DFT results

compound  symmetry  case  method  remark  ΔH_f [eV/atom]  measured
ordered Sr0.5Ca0.5S0.5Te0.5  R3m, No. 160  -  PBE+D3(BJ)  doubtful: it includes the strain energy of another functional's geometry  -1.97  -
VReSi4  C2/m, No. 12  -  PET-OMat-S (machine-learned potential)  -  -0.44  -
o-SiP  -  -  LDA  doubtful: it includes the strain energy of another functional's geometry  -0.14  formation enthalpy -15 kcal/mol, or -0.325 eV/atom
Sn2GeN4  P2_1/m, No. 11  -  PBEsol  -  0.13  -
wurtzite GaP  P6_3mc, No. 186  -  revPBE  -  -0.41  GaP (sphalerite, F-43m): formation enthalpy -24.8 kcal/mol (298 K, from cell with red phosphorus, emf)
CoNi3Ge2Si2  Pm, No. 6  -  PET-OMat-S (machine-learned potential)  -  -0.38  -
cuprite Cu2O  -  -  r2SCAN  doubtful: it includes the strain energy of another functional's geometry  -0.49  formation enthalpy -168.6 kJ/mol (cubic)
Pb2SSe  Pmn21  -  r2SCAN  doubtful: it includes the strain energy of another functional's geometry  -0.66  -
ordered Mg0.2Cd0.8Se0.6Te0.4  R3m, No. 160  -  MACE-MPA-0+D3(BJ) (machine-learned potential)  -  -0.59  -
CoC2N2S2  C2/m  sheet, 1 layer  PET-OMat-S (machine-learned potential)  doubtful: it includes the strain energy of another functional's geometry  0.12  -
ordered Ta0.5Nb0.5OS  Cm, No. 8  atomically thin sheet, layer count 1  PBE  doubtful: it includes the strain energy of another functional's geometry  -1.68  -
NaTaO3  R-3, No. 148  -  MACE-MPA-0+D3(BJ) (machine-learned potential)  -  -2.83  NaTaO3 (orthorhombic perovskite, Pnma): formation enthalpy -1378 kJ/mol (powder, 298 K, oxide melt solution calorimetry with thermochemical cycle)
TiVGeSi3  C2  -  MACE-MPA-0 (machine-learned potential)  -  -0.42  -
Ga3SbAs2  P3m1  -  PBE  -  -0.26  -
HfZrCN  P3m1, No. 156  -  PBE  -  -1.23  -
ordered PbSn2S1.5Se1.5  Pm, No. 6  -  LDA  -  -0.47  -